Compound & Space group & experiment & Theory & Remark & Result \\
\hline
trigonal O2SbY2 & P-3m1 & - & r2SCAN+rVV10 & - & calculated density 5.85 g/cm³; decomposition energy (negative if stable) 74 meV/atom; cohesive energy of the solid 6.38 eV per atom; total density of states (TDOS) at EF 0.25 per eV per atom \\
tetragonal zirconium titanate (ZrTiO4) & I41/amd & ZrTiO4 (orthorhombic, Pbcn): density 5.06 g/cm³ & r2SCAN & - & calculated density 4.57 g/cm³; decomposition energy (negative if stable) 95 meV/atom; cohesive energy of the solid 7.06 eV per atom \\
rhombohedral BaHNRa & R-3m & - & r2SCAN+rVV10 & - & formation energy from the elements -0.6 eV per atom \\
hexagonal Ac4AlMgSi6 & P63/mmc & - & r2SCAN & - & net magnetization 0.0 μ_B/atom \\
monoclinic IIrTe & C2/m & - & r2SCAN+rVV10 & - & cell volume per atom 28 Å3/atom \\
3R-zirconium dichloride & - & - & derived from perturbation theory for the dielectric response (r2SCAN) & - & maximum principal refractive index n_max 3.38; largest principal component of the Born dynamical charge on zirconium 1.35 e \\
HfZrO4 & P21/c & - & r2SCAN & - & formation energy from the elements -3.7 eV per atom \\
monoclinic barium thiocyanate (Ba(SCN)2) & C2/c & - & r2SCAN & without LO-TO splitting & highest phonon wavenumber at q = 0 (without LO–TO splitting) 2088 cm-1 \\
monoclinic Hg3O4S & P2/c & - & HSE06 & - & calculated lowest direct bandgap 2.47 eV \\
Na2Tl & P-3m1 & Na2Tl (C2221): volume 30.14 Å³/atom (diffraction) & r2SCAN & - & cell volume per atom 31 Å3/atom \\
trigonal lanthanum oxyselenide (La2O2Se) & P-3m1 & - & vdW-DF-cx & - & calculated lowest direct bandgap 2.48 eV \\
CsI2F & P4/mmm & - & r2SCAN+rVV10 & - & cell volume per atom 37 Å3/atom \\